First-principles data

PBEsol predicts that PdRh [P4/mmm] has a mass density of 12.36 g/cm3, an average nearest-neighbour interatomic distance of 2.705 Å, an average distance d_avg from Pd to the 12 nearest atoms of 2.709 Å and an average distance d_avg from Rh to the 12 nearest atoms of 2.709 Å.

PBEsol gives ordered Hf0.5Ti0.5C [P4/nmm] a mass density of 9.327 g/cm3, an average nearest-neighbour interatomic distance of 2.158 Å, an a of 3.167 Å, a unit cell dimension c of 8.891 Å and an average of the 6 shortest interatomic distances from the Ti site of 2.210 Å.

PBEsol gives rhombohedral double perovskite Ba2LaIrO6 a mass density of 7.554 g/cm3, an average nearest-neighbour interatomic distance of 2.163 Å, an a of 6.060 Å, a unit cell dimension c of 14.55 Å and an average of the 6 shortest interatomic distances from the Ir site of 1.967 Å.

PBEsol predicts that ordered AlAs0.75P0.25 [P-43m] has a mass density of 3.389 g/cm3, an average nearest-neighbour interatomic distance of 2.415 Å, an a of 5.627 Å, an average distance d_avg from P to the 4 nearest atoms of 2.393 Å and an average distance d_avg from As to the 4 nearest atoms of 2.451 Å.

As measured, unstrained Au (native gold, Fm-3m) has a density of 19.3 g/cm³. PBEsol gives Au (biaxial ε∥ = -2%, (001) plane) a mass density of 19.39 g/cm3, an average nearest-neighbour interatomic distance of 2.829 Å, a shortest Au–neighbor distance in the first coordination shell of 2.829 Å, a longest Au bond length in the first coordination shell of 2.906 Å and an ε⊥ (normal to the (001) plane) of 3.298 %.

PBEsol predicts that MgGeS3 [R-3] has a mass density of 3.413 g/cm3, an average nearest-neighbour interatomic distance of 2.410 Å, an a of 6.172 Å, a unit cell dimension c of 17.09 Å and an average of the 4 shortest interatomic distances from the S site of 2.490 Å.

Measurements on PbF2 (Fm-3m) find a density of 7.79 g/cm³ (fluorite, single crystal, 300 K, X-ray density) and a = 5.94 Å (β, fluorite). PBEsol gives PbF2 [Fm-3m] a mass density of 7.958 g/cm3, an average nearest-neighbour interatomic distance of 2.552 Å, an a of 5.893 Å and an average of the 8 shortest interatomic distances from the Pb site of 2.552 Å.

Measurements on YB2 (P6/mmm) find a density of 5.07 g/cm³ (AlB2 type, calculated from lattice constants, X-ray density) and a = 3.3 Å (AlB2 type). PBEsol gives AlB2-type YB2 a mass density of 5.172 g/cm3, an average nearest-neighbour interatomic distance of 2.156 Å, an a of 3.275 Å, a unit cell dimension c of 3.821 Å and an average of the 12 shortest interatomic distances from the Y site of 2.688 Å.

PBEsol gives 2H-AlAuO2 [P63/mmc] a mass density of 9.576 g/cm3, an average nearest-neighbour interatomic distance of 1.968 Å, an a of 2.898 Å, a unit cell dimension c of 12.21 Å and an average of the 6 shortest interatomic distances from the Al site of 1.923 Å.

As measured, AlSb (F-43m) has a density of 4.18 g/cm³ (solid at its melting point). PBEsol gives wurtzite AlSb [P63mc] a mass density of 4.211 g/cm3, an average nearest-neighbour interatomic distance of 2.668 Å, an a of 4.349 Å, a unit cell dimension c of 7.162 Å and an average of the 4 shortest interatomic distances from the Sb site of 2.671 Å.

PBEsol gives ordered Ga0.5Sc0.5N [R-3m] a mass density of 5.742 g/cm3, an average nearest-neighbour interatomic distance of 2.165 Å, an a of 3.094 Å, a unit cell dimension c of 29.87 Å and an average of the 6 shortest interatomic distances from the Sc site of 2.206 Å.

PBEsol predicts that NaLuS2 [C2/m] has a mass density of 5.141 g/cm3, an average nearest-neighbour interatomic distance of 2.720 Å and an average distance d_avg from Lu to the 6 nearest atoms of 2.670 Å.

Experimentally, HgGa2Te4 (I-4) has a density of 6.481 g/cm³ (tetragonal defect chalcopyrite type, X-ray density) and a = 6.025 Å (tetragonal defect chalcopyrite type). PBEsol gives defect chalcopyrite HgGa2Te4 [I-4] a mass density of 6.440 g/cm3, an average nearest-neighbour interatomic distance of 2.661 Å, an a of 6.095 Å, a unit cell dimension c of 11.80 Å and an average of the 4 shortest interatomic distances from the Ga site of 2.640 Å.

PBEsol predicts that NbVN2 [P-6m2] has a mass density of 7.466 g/cm3, an average nearest-neighbour interatomic distance of 2.109 Å, an a of 2.837 Å, a unit cell dimension c of 5.485 Å and an average of the 6 shortest interatomic distances from the Nb site of 2.194 Å.

Measurements on NaZnAs (F-43m) find a = 5.912 Å (cubic fluorite-like). r2SCAN gives half-Heusler NaZnAs a mass density of 4.436 g/cm3, an average nearest-neighbour interatomic distance of 2.708 Å, an a of 6.253 Å and an average of the 4 shortest interatomic distances from the Na site of 2.708 Å.

PBEsol predicts that MoV2 [Fd-3m] has a mass density of 7.896 g/cm3, an average nearest-neighbour interatomic distance of 2.591 Å, an a of 6.930 Å and an average of the 16 shortest interatomic distances from the Mo site of 2.905 Å.

In the lab, TiNiSb (F-43m) shows a = 5.872 Å (diffraction). PBEsol predicts that TiNiSb [F-43m] has a mass density of 7.483 g/cm3, an average nearest-neighbour interatomic distance of 2.543 Å, an a of 5.874 Å and an average of the 4 shortest interatomic distances from the Ti site of 2.543 Å.

Experimentally, LaP (Fm-3m) has a density of 5.18 g/cm³ (cubic, theoretical density) and a = 6.035 Å (B1). PBEsol predicts that rock-salt LaP [Fm-3m] has a mass density of 5.280 g/cm3, an average nearest-neighbour interatomic distance of 2.989 Å, an a of 5.979 Å and an average of the 6 shortest interatomic distances from the P site of 2.989 Å.

PBEsol gives In4Sb3P [P-43m] a mass density of 5.520 g/cm3, an average nearest-neighbour interatomic distance of 2.683 Å, an a of 6.361 Å, an average distance d_avg from P to the 4 nearest atoms of 2.609 Å and an average distance d_avg from Sb to the 4 nearest atoms of 2.806 Å.

PBEsol predicts that Nb2MoN3 [P-6m2] has a mass density of 8.615 g/cm3, an average nearest-neighbour interatomic distance of 2.192 Å, an a of 2.912 Å, a unit cell dimension c of 8.500 Å and an average of the 6 shortest interatomic distances from the Nb site of 2.210 Å.

PBEsol gives Ba3ZnCd2 [P-3m1] a mass density of 5.626 g/cm3, an average nearest-neighbour interatomic distance of 3.535 Å, an a of 5.804 Å, a unit cell dimension c of 7.104 Å, an average distance d_avg from Cd to the 8 nearest atoms of 3.562 Å and an average distance d_avg from Zn to the 8 nearest atoms of 3.538 Å.

PBEsol gives TiZr2N3 [I4/mmm] a mass density of 6.787 g/cm3, an average nearest-neighbour interatomic distance of 2.173 Å, an a of 3.158 Å, a unit cell dimension c of 13.36 Å and an average of the 6 shortest interatomic distances from the Ti site of 2.217 Å.

In experiments on Cu3TaSe4 (P-43m), a = 5.664 Å (powder). PBEsol gives Cu3TaSe4 [P-43m] a mass density of 6.492 g/cm3, an average nearest-neighbour interatomic distance of 2.434 Å, an a of 5.602 Å and an average of the 4 shortest interatomic distances from the Ta site of 2.445 Å.

PBEsol gives Cu2AlGaSe4 [I-4] a mass density of 5.226 g/cm3, an average nearest-neighbour interatomic distance of 2.397 Å, an a of 5.570 Å, a unit cell dimension c of 11.05 Å, an average distance d_avg from Ga to the 4 nearest atoms of 2.432 Å and an average distance d_avg from Al to the 4 nearest atoms of 2.413 Å.